First-principles data

compound, space group, case, method, remark, result, experimental value
TiMoC, P3m1, "(11-20) surface, 6.0 Å film", DFT-PBE, doubtful: it includes the strain energy of another functional's geometry, surface energy 3.07 J/m², -
ordered Sn₀.₅Si₀.₅O₂, Cmmm, "neutral V_Si defect, relative to the pure elements, supercell of 24 atoms", DFT (LDA), doubtful: it includes the strain energy of another functional's geometry, defect formation enthalpy ΔHf 14.12 eV, -
ordered Ge₀.₂₅Si₀.₇₅O₂, C2, "neutral Ge_Si defect (site 2 of 2), 24 atoms/cell", HSE06@PBE, -, calculated maximum bandgap in the neighbourhood of the Fermi energy 6.380 eV; calculated HOMO-LUMO gap 6.380 eV, -
Si₈TaW₃, C2/m, -, WC, -, density of states within about 0.4 eV of the Fermi energy 0.208 states/eV per atom, -
anti-ThCr2Si2-type BiLa₂O₂, -, -, DFT-PBEsol, -, a 4.030 Å; lattice parameter c 14.06 Å, a = 4.084 Å (powder)
Na₂Zn, I4/mcm, "(101) surface plane, 4.5 Å thick film", DFT-PBE, -, ⟨dNN⟩ 2.904 Å; z_max − z_min of the slab's atomic positions 3.187 Å; smallest interatomic separation 2.500 Å, -
Au₂P₃, C2/m, "Ag_Au defect (2-fold site), 1 out of 12", AM05, doubtful: it includes the strain energy of another functional's geometry, energy of substitution 0.21 eV, -
Mo2S3Se, Pm, "sheet, 2 layers", rev-vdW-DF2, -, CBM effective mass 0.58 m0, -
α-MoTe₂, -, -, rev-vdW-DF2, -, a 3.534 Å; lattice parameter c 14.06 Å; calculated density 7.666 g/cm³; ⟨dNN⟩ 2.731 Å; average interlayer spacing 7.032 Å, "a = 3.521, c = 13.966 Å (2H, XRD), density 7.7 g/cm³"
Sb₂Se₃, -, two-dimensional (2D) nanosheet, HSEsol, -, E_vac − E_VBM 6.08 eV, -
Au₂P₂Pb, Cmcm, "(110) surface plane, 9.5 Å thick film", DFT-PBE, -, ⟨dNN⟩ 2.427 Å; z_max − z_min of the slab's atomic positions 8.534 Å; smallest interatomic separation 2.211 Å, -
B₂CoFe, Pmn2₁, "(100) surface plane, 7.5 Å thick film", DFT-PBE, -, surface energy 2.99 J/m², -
MoSe₄Ta, Pmmn, "two-dimensional (2D) nanosheet, number of layers: 3", PBE+D3(BJ), -, energy of cleavage 0.61 J/m², -
wurtzite-stannite CdCu₂GeS₄, -, "P_S defect (site 2 of 3), 1 out of 16", PW91, doubtful: it includes the strain energy of another functional's geometry, energy of substitution 1.31 eV, -
ordered HfS₀.₇₅Se₁.₂₅, Cm, "two-dimensional (2D) nanosheet, 1 monolayer", PBE+D3(BJ), -, energy of cleavage 0.42 J/m², -
Al2B4N3P3, Cm, -, DFT-PBEsol, -, ⟨dNN⟩ for Al 1.835 Å, -
BiF₅, I4/m, "Hf_Bi defect, 1 out of 4", PBE+D3(BJ), -, a 6.686 Å; lattice parameter c 4.273 Å; average distance from the impurity site to the 6 nearest atoms 2.039 Å; change in cell volume per atom 0.389 %, -
HfMgO₁₂Sc₆, C2, -, DFT-PBE, -, average distance d_avg from Sc to the 4 nearest atoms 2.027 Å, -
ordered Cd₀.₅Hg₀.₅S₀.₅Se₀.₅, P3m1, "neutral V_Cd defect, relative to the pure elements, supercell of 36 atoms", DFT-r2SCAN, -, defect formation enthalpy ΔHf 3.59 eV, -
Al₄TiW, Amm2, "(010) surface plane, 7.6 Å thick film", SevenNet-l3i5 (machine-learned potential), -, surface energy 1.93 J/m², -
NbWSe4, Cm, -, rev-vdW-DF2, -, density of states within about 0.2 eV of the Fermi energy 0.499 states/eV per atom, -
BN, Cmc21, "neutral B interstitial, under +1% of biaxial strain in the (11-20) plane, 32-atom cell", DFT-PBE, -, M_tot per cell 1 μ_B; maximum atom-resolved spin moment 0.923 μ_B, -
ordered Cd₀.₅Zn₀.₅Te, Cm, "(010) surface plane, 6.6 Å thick film", DFT-r2SCAN, -, EA 3.47 eV, -
Ga₂InP₃, P3m1, "Sn_Ga defect (site 1 of 2), 1 out of 8", WC, doubtful: it includes the strain energy of another functional's geometry, energy of substitution 1.28 eV, -
CuZn, R3̄m, "(112̄0) surface plane, 5.3 Å thick film", PBE+D3, -, density of states within about 0.2 eV of the Fermi energy 0.317 states/eV per atom, -
1T-CrTe₂, -, "two-dimensional (2D) nanosheet, 1 monolayer", r²SCAN+rVV10, -, density of states within about 0.2 eV of the Fermi energy 0.409 states/eV per atom; DOS spin polarization near EF 50.38 %; maximum atom-resolved spin moment 3.043 μ_B, -
ordered GaP₀.₅As₀.₅, Pmn2₁, -, PET-OMAD-S (machine-learned potential), -, Debye temperature from elastic wave velocities 347.4 K, -
MgO₃Si, C2/m, "(100) surface plane, 20.7 Å thick film", DFT-PBEsol, -, EA 3.27 eV, -
3C-GaP, -, "(110) surface plane, 5.8 Å thick film", HSE06@PBE, -, EA 4.82 eV, "electron affinity 3.74 eV ((110) face, photoemission ionisation energy less the band gap)"
MoN₂Ti, P6̄m2, "(112̄0) surface plane, 4.3 Å thick film", DFT-PBE, -, work function φ 3.48 eV, -
RbAgIn2Br8, P-1, -, DFT-PBEsol, -, atomic volume 30.8 Å³/atom, -
Cu₃Ni₂, C2/m, "(100) surface plane, 10.8 Å thick film", DFT-PBEsol, -, surface energy 2.40 J/m², -